r²SCAN+SOC predicts that La3Cu2Zn4 (space group C2/m) has a density of states within about 0.2 eV of the Fermi level of 0.799 states/eV per atom.
HSE06 gives InGaAl5P7 (space group R3m, no. 160) (+2% (0001) biaxial strain, out-of-plane dimension fixed) a mean electron effective mass of 0.34 electron masses.
In experiments on unstrained SnSe (orthorhombic, Pnma), the smallest direct gap is 1.2 eV (300 K). GLLB-SC gives alpha-SnSe (space group Pnma) (+3.38% shear strain between [010] and [001]) a calculated smallest direct gap of 1.421 eV.
r²SCAN predicts that Lu4FeCd3 (space group P4/mmm, no. 123) has a volume of 22.2 Å³ per atom.
PET-OMat-S (machine-learned potential) predicts that Au2CdGeS3Se (space group Cm) has a formation energy of -0.23 eV per atom.
PBEsol predicts that InAl3P4 (space group Amm2, no. 38) (+2% (100) biaxial strain, out-of-plane dimension fixed) has a mean distance to the nearest neighbour of 2.416 Å, a shortest distance from P to its first shell of neighbours of 2.383 Å and a longest distance from P to its first shell of neighbours of 2.548 Å.
Experimentally, unstrained Y2C (R-3m) has a = 3.625, c = 17.964 Å (diffraction). r²SCAN predicts that diyttrium carbide electride (space group R-3m, no. 166) (-0.75% equibiaxial strain in (10-10)) has a lattice constant c of 18.22 Å, a density of 4.591 g/cm³, a mean distance to the nearest neighbour of 2.478 Å, a shortest distance from C to its first shell of neighbours of 2.478 Å, a longest distance from C to its first shell of neighbours of 2.491 Å and a strain normal to the (10-10) plane of 0.349 %.
BEEF-vdW gives Ti6P3Se4S2 (space group C2/m, no. 12) a density of states within about 0.4 eV of the Fermi level of 0.411 states/eV per atom.
HSE06 gives Fe5Al3 (space group Cmmm, no. 65) (uniaxially strained by -0.75% along [001]) a calculated band gap of 0.00 eV.
GFN1-xTB (tight binding) predicts that Pb4CdSeTe4 (space group I4/mmm, no. 139) has a bulk modulus of 82 GPa.
HSE06 predicts that MgCd4S4Se (space group Imm2, no. 44) has a calculated band gap of 2.27 eV.
HSE06 gives a 2D sheet of Pb4Se3Te (remark: doubtful) a mean electron effective mass of 0.14 electron masses.
PBEsol predicts that Pt5Ni3 (space group Cmmm) has a calculated band gap of 0.00 eV.
PBEsol predicts that KLiMnCl6 (space group P312, no. 149) has a bulk modulus of 16 GPa.
SevenNet-l3i5 (machine-learned potential) predicts that TlAu2Sb (space group P4/mmm, no. 123) has a bulk modulus of 59 GPa.
Measurements on C (R-3m) at ambient pressure find a volume of 8.74 Å³/atom (diffraction). GFN1-xTB (tight binding) predicts that rhombohedral graphite (C) (space group R-3m) (at 2 GPa) has a volume of 8.1 Å³ per atom.
r²SCAN gives RbTe (space group Pbam, no. 55) (uniaxially strained by +2.4% along [100], zero transverse strain) a mean electron effective mass of 0.94 electron masses.
PET-OMat-S+D3(BJ) (machine-learned potential) gives C8H6Se2 (space group P2_1/c, no. 14) a volume of 11.9 Å³ per atom.
r²SCAN predicts that Au2Ag3 (space group Immm) has a calculated band gap of 0.00 eV.
HSE06+BSE gives PF3 (space group P63) (at 2 GPa) a binding energy of the lowest direct exciton of 2.240 eV, an energy of the lowest bright exciton of 5.278 eV and a refractive index at 589 nm with excitons of 1.618.
BEEF-vdW predicts that MnFeIr2Co2Pb2 (space group P-4m2) has a largest spin moment on one atom of 3.735 μB.
MACE-MPA-0 (machine-learned potential) predicts that SbB7P6As2 (space group P3m1) has a volume of 14.1 Å³ per atom.
MACE-MPA-0 (machine-learned potential) predicts that SrCaTi4O10 (space group P1, no. 1) (remark: without LO-TO splitting) has a highest zone-center phonon frequency of 862 cm⁻¹.
PBEsol gives AgCu3Sn3 (space group I4mm, no. 107) (remark: doubtful: the k-mesh, or the interpolation on it, may be too coarse) a lattice constant a of 3.199 Å and a lattice constant c of 24.60 Å.
r²SCAN+D3(BJ) gives NbZr2Se3Te2S (space group Cm) a density of states within about 0.2 eV of the Fermi level of 0.385 states/eV per atom.
HSE06 gives CdZn2STe2 (space group C222) a volume of 24.9 Å³ per atom.
PET-MAD-S 1.6 (machine-learned potential) gives RaAgSF (space group P4/nmm, no. 129) a lowest optical phonon at the zone centre (negative if imaginary) of 40.01 cm⁻¹.
AM05 gives Mn2RhSe4 (space group C2/m, no. 12) (↑↑↓ spin order) a largest spin moment on one atom of 3.328 μB and an energy relative to the parallel start of -6.985 meV per Mn atom.
LDA gives WPd8 (space group I4/mmm) (on the lattice of WRu8) a density of states within about 0.2 eV of the Fermi level of 0.732 states/eV per atom.
PBEsol predicts that Sn2Te2Se (space group Cmc2_1, no. 36) has a longest distance from Se to its first shell of neighbours of 2.998 Å.
PBEsol gives Mo5W4Al (space group P4/mmm) (remark: without LO-TO splitting) a highest zone-center phonon frequency of 312 cm⁻¹.
Stillinger-Weber (force field) predicts that Hg4ZnS4Se (space group R3m) has an elastic constant C44 of 23.23 GPa, a Poisson's ratio (Hill average) of 0.335, a longitudinal speed of sound in a polycrystal of 3.800 km/s, a transverse speed of sound in a polycrystal of 1.894 km/s and an elastic Debye temperature of 217.3 K.